pyrophanite (MnTiO3) by AM05 => largest spin moment on one atom 4.246 μB; vs lab value: ordered moment = 4.55 μB (powder, for Mn, 4.2 K, neutron diffraction)
BaSrHf2O6 (P4/mmm), +2.4% uniaxial deformation along [001] by DFT (PBEsol) => mean electron effective mass 0.46 m_e
AlBNAs (P-6m2) by PBE+D3(BJ) => volume 14.9 Å³/atom
SnSeO5 (Pnma) by DFT (r2SCAN) => volume 16.3 Å³/atom